Calculated properties

## GeBi2Te4, two-dimensional (2D) nanosheet, +3% biaxial strain in its plane
HSE06@PBE results
remark: doubtful
electron affinity χ: 4.58 eV

## Ti3Mo3Al2C4 (P3m1), at 5 GPa
PBEsol results
density of states N(E) averaged over approximately E_F ± 0.4 eV: 0.404 states/eV per atom

## orthorhombic Ba2PbAs2 (Cmc2_1, no. 36)
PBE0@PBE results
theoretical E_g^dir: 1.478 eV

## trigonal Ba2CaTi3O9 (P-3m1, no. 164)
PBEsol results
theoretical energy band gap: 1.82 eV

## trigonal Cs3BiSbI9 (P3m1, no. 156)
HSE06@PBE results
theoretical E_g^dir: 2.339 eV

## orthorhombic NiSi (Pmmn, no. 59), +1.5% biaxial strain in the (001) plane
PBE results
wavenumber of the lowest-lying optical phonon at the Brillouin zone centre (negative if imaginary): 167.3 cm^-1

## hexagonal NiCoCu2In2 (P-6m2, no. 187)
PBE results
volume: 14.7 Å^3/atom

## rhombohedral ordered Al0.5In1.5O3 (R3, no. 146), -1% biaxial strain in the (10-10) plane
PBE results
strain energy per atom: 2.174 meV atom⁻¹
mean biaxial stress (tension positive): -2.674 GPa

## rock salt InTe
PBEsol results
density of states N(E) averaged over approximately E_F ± 0.2 eV: 0.503 states/eV per atom

## tetragonal PtCuAl4 (P4/mmm, no. 123)
EAM (force field) results
wavenumber of the lowest-lying optical phonon at the Brillouin zone centre (negative if imaginary): -83.94 cm^-1

## monoclinic In4P2AsSb (Cm, no. 8)
PET-OMAD-S (machine-learned potential) results
wavenumber of the lowest-lying optical phonon at the Brillouin zone centre (negative if imaginary): 36.85 cm^-1

## cubic AgTl4 (Im-3m, no. 229), at 2 GPa
MACE-MPA-0 (machine-learned potential) results
Hill-averaged shear modulus G_H: 6.71 GPa
modulus of elasticity (Hill average): 18.87 GPa
c11: 47.78 GPa
c12: 26.03 GPa
c44: 4.81 GPa
Poisson's ratio (Voigt–Reuss–Hill average): 0.406

## orthorhombic Zr3GeO8 (Amm2, no. 38)
SevenNet-l3i5 (machine-learned potential) results
formation enthalpy: -2.78 eV per atom

## orthorhombic CoNi2Cu3 (Pmmm, no. 47)
PBE results
density of states N(E) averaged over approximately E_F ± 0.2 eV: 0.808 states/eV per atom
near-E_F spin polarization: -54.71 %
highest spin moment of any atom: 1.739 Bohr magnetons

## tetragonal ordered Ge2.5Si0.5N4 (I-4, no. 82), +0.5% biaxial strain in the (001) plane
PBEsol results
out-of-plane strain normal to (001): -0.594 %

## MgSnSe2 (P4/mmm)
r²SCAN+rVV10 results
formation enthalpy: -0.87 eV per atom

## rock salt ZnO (Fm-3m, no. 225), +1% biaxial strain in the (001) plane
LDA results
strain energy per atom: 1.359 meV atom⁻¹
mean biaxial stress (tension positive): 2.311 GPa

## tetragonal FeCo3PdNi3 (P-4m2, no. 115)
LDA results
magnetic moment: 1.20 Bohr magnetons per atom

## rhombohedral Li2TaVO6 (R3, no. 146)
PBE results
formation enthalpy: -2.52 eV per atom

## CuAl5 (R-3c)
PBEsol results
remark: doubtful
density of states N(E) averaged over approximately E_F ± 0.4 eV: 0.438 states/eV per atom

## HfNbSi2C4 (P3m1), -1.5% uniaxial strain along [0001]
optB88-vdW results
volume: 12.9 Å^3/atom

## hexagonal ordered Sn0.5Ge0.5 (P6_3/mmc, no. 194)
PBEsol results
remark: doubtful
density of states N(E) averaged over approximately E_F ± 0.2 eV: 0.497 states/eV per atom

## trigonal Al4TeSeS2 (P3m1, no. 156)
PBE+D3(BJ) results
ρ: 3.236 g/cm^3
average nearest-neighbor distance ⟨d_NN⟩: 2.438 Å
lattice parameter a: 3.725 Å
length of lattice vector c: 16.17 Å
mean bond length between the Al site and its 4 nearest neighbours: 2.473 Å

## monoclinic LiFeTiO4 (C2, no. 5)
PBE0 results
theoretical energy band gap: 3.92 eV

## orthorhombic Ag6ZnSn (Pmm2, no. 25)
PBE+D3 results
remark: doubtful: it includes the strain energy of another functional's geometry
formation enthalpy: -0.07 eV per atom

## trigonal LaLuAl2O6 (P-3m1, no. 164)
MACE-MPA-0 (machine-learned potential) results
volume: 12.5 Å^3/atom

## tetragonal Ba2TiSnO6 (P4/mmm, no. 123), +3% uniaxial strain along [001]
PBE results
strain energy per atom: 7.259 meV atom⁻¹
applied uniaxial stress (σ > 0 for tension): 5.483 GPa

## monoclinic InAlGa2N3P (Pm, no. 6), -3% biaxial strain in the (001) plane, other dimensions held
LDA results
strain energy per atom: 28.81 meV atom⁻¹
mean biaxial stress (tension positive): -11.78 GPa

## trigonal CoMnTe2 (P-3m1, no. 164)
PBEsol results
remark: doubtful
formation enthalpy: -0.07 eV per atom

## tetragonal Cs2AgYBr6 (P4/mmm, no. 123)
PET-OMat-S (machine-learned potential) results
remark: without LO-TO splitting
highest optical phonon frequency at Γ: 208 cm^-1

## demicheleite-(Br) (BiSBr), +1.2% uniaxial strain along [010]
PBE+D3 results
theoretical E_g^dir: 1.969 eV
experiment: BiSBr (Pnma): smallest direct gap = 1.97 eV (nanostructure, diffuse reflectance)

## monoclinic InGaAlN3 (Cm, no. 8)
PBEsol results
wavenumber of the lowest-lying optical phonon at the Brillouin zone centre (negative if imaginary): 135.0 cm^-1